First-principles data

VRhAu (I4mm) (on the lattice of NbRhAu) was studied in PBEsol+SOC, where its magnetization M equals 0.13 μ_B/atom.
Pt₂Pd₃Fe₄ (Imm2) was studied in DFT-PBEsol, where its magnetization M equals 1.45 μ_B/atom.
Within rVV10, IrMn (P4/mmm) is found to have a magnetization M of 0.00 μ_B/atom.
Within DFT-PBEsol, MnHg₄Se₄Te (I4̄) is found to have a magnetization M of 0.50 μ_B/atom.
Cd2CrAl3O8 (R-3m) was studied in HLE17, where its magnetization M equals 0.21 μ_B/atom.
Within DFT-PBEsol, NbFePb₂O₆ (Fm3̄m) (remark: not the ground state) is found to have a magnetization M of 0.48 μ_B/atom.
Within HISS, TiCaF₅ (C2/c) is found to have a magnetization M of 0.14 μ_B/atom.
Within HSE12, Ni₂PtCo₃FeMn (P2/m) ((001) plane strained biaxially by +1.2%) is found to have a magnetization M of 1.90 μ_B/atom.
Within DFT-PBEsol, Co₆NiGe (P6̄m2) ((0001) plane strained biaxially by +1.5%) is found to have a magnetization M of 1.17 μ_B/atom.
Ru₃Ge (Fm3̄m) was studied in DFT (LDA), where its magnetization M equals 0.26 μ_B/atom.
Within hybrid DFT (HSE06), Mn₂SrBa₃O₆ (C2) (with the lattice vectors of Ba₃SrCu₂O₆) is found to have a magnetization M of 0.62 μ_B/atom.
Within BEEF-vdW, Pd₆FeMg (I4mm) is found to have a magnetization M of 0.57 μ_B/atom.
D019 Fe₃Ge (P6₃/mmc) was studied in r2SCAN+SOC, where its magnetization M equals 1.82 μ_B/atom. Experimentally, it has a net moment of 1.64 μB/atom (give or take 0.09, at 5 K, by vibrating-sample magnetometry, on a polycrystal).
MnCN2 (P63/mmc) was studied in rMS-RPBEl (remark: not the ground state), where its magnetization M equals 1.25 μ_B/atom.
Ca3NiMnO6 (R-3c) was studied in hybrid DFT (HSE06) (remark: not the ground state), where its magnetization M equals 0.45 μ_B/atom.
Cs2MoOCl5 (I4mm) was studied in DFT-PBEsol, where its magnetization M equals 0.11 μ_B/atom.
Fe₄STe₃ (P4mm) was studied in rev-vdW-DF2, where its magnetization M equals 0.54 μ_B/atom.
RuPu (Pm3̄m) (under uniaxial strain of +2.4% in the [110] direction) was studied in PBEsol+SOC (remark: doubtful), where its magnetization M equals 1.92 μ_B/atom.
Within MN15-L, Al₃Ni₂Co₃Ti₂ (P4mm) (with the lattice vectors of Ti₂Ru₃Ni₂Al₃) (remark: doubtful) is found to have a magnetization M of 0.29 μ_B/atom.
Within r2SCAN-L, MnIn2SnO6 (R3) (+3% biaxial strain in the (10-10) plane) is found to have a magnetization M of 0.50 μ_B/atom.
Cr2VNb2N5 (P-1) (C2/m order) was studied in GAM, where its magnetization M equals 0.68 μ_B/atom.
AlCu₆Ti₅ (Immm) was studied in HSE12, where its magnetization M equals 0.44 μ_B/atom.
DyCsO₂ (R3̄m) (with the lattice vectors of RbDyO₂) was studied in DFT-PBEsol, where its magnetization M equals 1.25 μ_B/atom.
ReCs₂F₆ (P3̄m1) ((0001) plane strained biaxially by -1.5%) was studied in hybrid DFT (HSE06), where its magnetization M equals 0.33 μ_B/atom.